Crystal, Space group, Case, Theory, Remark, Result, experiment
triclinic C8H24N6NiO4, No. 2, -, r2SCAN+rVV10, -, largest spin moment on one atom 1.540 μB, -
orthorhombic Fe3LaSn6, No. 59, -, GGA-PBE, -, largest spin moment on one atom 1.600 μB, -
rhombohedral N7Ru5VZr, No. 160, -, r²SCAN, doubtful, largest spin moment on one atom 1.198 μB, -
half-Heusler ErNiSb, No. 216, -, HSEsol, -, largest spin moment on one atom 3.012 μB, -
tetragonal Na3NiO2, No. 136, spins ferromagnetic, r²SCAN, -, largest spin moment on one atom 0.803 μB, -
C10H24Cu2N4O8, P-1, -, HSE06+D3(BJ), not the ground state, largest spin moment on one atom 0.720 μB, -
rock-salt SbU, -, -, GGA-PBEsol, -, largest spin moment on one atom 2.238 μB, ordered moment = 2.85 μB (for U)
monoclinic Cr2HfN, No. 8, -, HSE, doubtful, largest spin moment on one atom 3.255 μB, -
rhombohedral AgINi2O6, No. 146, +2% biaxial strain in the (0001) plane, GAM, not the ground state, largest spin moment on one atom 1.547 μB, -
tetragonal CoPt2Sc3, No. 123, at 8 GPa, GGA-PBEsol, doubtful, largest spin moment on one atom 0.423 μB, -
rhombohedral CoFeLa2O6, No. 148, -2.25% uniaxial strain along [0001], HSE, -, largest spin moment on one atom 4.125 μB, -
rhombohedral FeNbO3, No. 148, -, HSE, -, largest spin moment on one atom 3.653 μB, -
tetragonal N4NbV2Zr, No. 123, -, HSE, -, largest spin moment on one atom 1.956 μB, -
orthorhombic Co2O4PtSi, No. 42, -, OFR2, -, largest spin moment on one atom 2.494 μB, -
orthorhombic Br2Cr2OS, No. 59, at 0.5 GPa, HSE, -, largest spin moment on one atom 3.058 μB, -
CrRh4NiAl2, P4/mmm, on the lattice of CrRh4NiGa2, GGA-PBEsol, -, largest spin moment on one atom 2.232 μB, -
monoclinic CaGaIrO6Sr, No. 8, -2% uniaxial strain along [001], GGA-PBEsol, -, "largest spin moment on one atom 0.879 μB; energy relative to the unstrained cell 3.114 meV/atom; uniaxial stress, positive in tension -4.138 GPa", -
rhombohedral MnNiTe, No. 160, -, OFR2, -, largest spin moment on one atom 3.972 μB, -
trigonal AuF6Ru, No. 163, -, HSE, -, largest spin moment on one atom 1.845 μB, -
orthorhombic LaMn2NSi, No. 63, +0.75% uniaxial strain along [100], HSE, -, largest spin moment on one atom 3.917 μB, -
rhombohedral FeLaO3, No. 167, spins up-down-up-down, r²SCAN, doubtful, largest spin moment on one atom 3.961 μB; energy relative to the parallel start -326.2 meV per Fe atom, "FeLaO3 (Pnma): ordered moment = 4.4 μB (for Fe, at 110 K, by neutron diffraction, on a polycrystal)"
Li14MnCuO9, P3, +1% biaxial strain in the (0001) plane, HSE, -, largest spin moment on one atom 3.935 μB, -
rhombohedral Mn2O6TiZn, No. 146, +0.75% biaxial strain in the (0001) plane, r2SCAN+rVV10, -, "largest spin moment on one atom 4.139 μB; energy relative to the unstrained cell 1.341 meV/atom; mean in-plane stress, positive in tension 2.834 GPa", -
FeOCl, P2/c, on the lattice of FeOBr, B1WC, -, largest spin moment on one atom 4.019 μB, -